{"compound": "Y₅HfZn₆", "space_group": "Immm", "method": "PET-MAD-S 1.6 (machine-learned potential)", "lowest zone-centre optic mode frequency (negative when imaginary) [1/cm]": 48.84}
{"compound": "Nb₈CuNi₃", "space_group": "C2/m", "method": "MACE-MPA-0 (machine-learned potential)", "volume [Å³/atom]": 15.9}
{"compound": "Fe₂Pt", "space_group": "P3̄m1", "system": "at p = 20 GPa", "method": "DFT-LDA", "density of states N(E) averaged over approximately EF ± 0.2 eV [states/eV per atom]": 1.380, "spin polarization near EF [%]": -51.04, "largest on-site spin moment [μ_B]": 2.541}
{"compound": "Al2PAs", "space_group": "Pmn21", "system": "-2.4% uniaxial strain along [010]", "method": "vdW-DF-cx", "directional harmonic mean hole mass ⟨1/mh*⟩⁻¹ [m_0]": 0.397}
{"compound": "MgSc₃S", "space_group": "Cmcm", "method": "r2SCAN meta-GGA", "E_f [eV atom⁻¹]": -0.84}
{"compound": "TaSn₂S₃Se₃", "space_group": "P3m1", "method": "optB88-vdW", "remark": "doubtful: it includes the strain energy of another functional's geometry", "E_f [eV atom⁻¹]": -0.58}
{"compound": "PtN₂O₂", "space_group": "R3̄m", "method": "r2SCAN+rVV10", "remark": "doubtful: two programs disagree under rev-vdW-DF2", "cell length c [Å]": 23.29}
{"compound": "C₅H₅Br₂N", "space_group": "Pca2₁", "system": "at p = 3 GPa", "method": "HSE06+D3(BJ)", "volume [Å³/atom]": 11.2, "experimental value": "C5H5Br2N (Pca21) at ambient pressure: volume 13.59 Å³/atom (293 K, diffraction)"}
{"compound": "C₅H₅ClIAs", "space_group": "P2₁/m", "system": "at p = 3 GPa", "method": "TASK", "remark": "doubtful", "directional harmonic mean hole mass ⟨1/mh*⟩⁻¹ [m_0]": 3.981}
{"compound": "MnFeGe₂", "space_group": "P4/mmm", "method": "PET-OMat-S (machine-learned potential)", "c44 [GPa]": 38.62, "Poisson's ratio (Voigt–Reuss–Hill average)": 0.372, "isotropic aggregate VP [km s⁻¹]": 5.309, "S-wave velocity of the polycrystalline material [km s⁻¹]": 2.400, "Debye characteristic temperature from elastic data [K]": 348.8}
{"compound": "Y2ZnIn", "space_group": "Imm2", "method": "HSE06 hybrid DFT", "remark": "doubtful: it includes the strain energy of another functional's geometry", "ΔE (vs. P4/mmm phase) [meV/atom]": 106.9}
{"compound": "NiPtBi3", "space_group": "P21/m", "system": "+1.5% uniaxial strain along [001], other dimensions held", "method": "r2SCAN meta-GGA", "density of states N(E) averaged over approximately EF ± 0.2 eV [states/eV per atom]": 0.472}
{"compound": "MnPt₄Zn", "space_group": "P4/mmm", "method": "DFT (PBEsol)", "remark": "not the ground state", "density of states N(E) averaged over approximately EF ± 0.2 eV [states/eV per atom]": 0.760, "spin polarization near EF [%]": 37.73, "VRH shear modulus G [GPa]": 74.45, "VRH-averaged elastic modulus E [GPa]": 200.6, "c11 [GPa]": 373.1, "c12 [GPa]": 117.2}
{"compound": "ordered WSe₀.₂₅Te₁.₇₅", "space_group": "Pm", "system": "uniaxial [100] strain of +1.6%", "method": "r2SCAN+rVV10", "directional harmonic mean hole mass ⟨1/mh*⟩⁻¹ [m_0]": 1.174, "energy difference ΔE with respect to the unstrained lattice [meV/atom]": 2.614, "stress along the uniaxial loading direction (positive for tension) [GPa]": 2.085}
{"compound": "Zn₂HgS₂Te", "space_group": "I4̄m2", "system": "at p = 3 GPa", "method": "HSE06 hybrid DFT", "theoretical electronic band gap [eV]": 1.45}
{"compound": "cinnabar CdTe", "space_group": "P3121", "system": "+2.4% shear strain between [11-20] and [0001]", "method": "HSE12s", "theoretical direct band gap [eV]": 1.134, "median optical transition energy [eV]": 4.319, "experimental value": "unstrained CdTe (zinc blende, F-43m): band gap 1.47 eV (298 K)"}
{"compound": "BaLiBi", "space_group": "P6₃/mmc", "method": "HSE06 hybrid DFT", "theoretical direct band gap [eV]": 1.164}
{"compound": "SbGaS₃", "space_group": "R3m", "method": "HSE06+D3", "conduction-band effective mass [m_0]": 0.40}
{"compound": "Nb₆WFe", "space_group": "Amm2", "method": "BEEF-vdW", "density of states N(E) averaged over approximately EF ± 0.2 eV [states/eV per atom]": 0.818}
{"compound": "RbKMnF₆", "space_group": "F4̄3m", "system": "tetrahedral spin order", "method": "Hartree-Fock", "net magnetization [μB per atom]": 0.00}
{"compound": "Fe₂Ni", "space_group": "P3̄m1", "system": "under biaxial strain of -3% in the (112̄0) plane, other dimensions fixed", "method": "DFT (PBEsol)", "remark": "doubtful", "spin polarization near EF [%]": -16.71, "energy difference ΔE with respect to the unstrained lattice [meV/atom]": 27.45}
{"compound": "Mn₅Si₂Al", "space_group": "I4/mmm", "system": "lattice parameters set to Mn₅Ga₂Al values", "method": "HISS", "theoretical electronic band gap [eV]": 0.00}
{"compound": "chalcopyrite AgGaS2", "space_group": "I-42d", "method": "HSE06 hybrid DFT", "conduction-band effective mass [m_0]": 0.19}
{"compound": "Co₂Al₂Si", "space_group": "P3̄m1", "method": "DFT (PBEsol)", "volume [Å³/atom]": 12.6}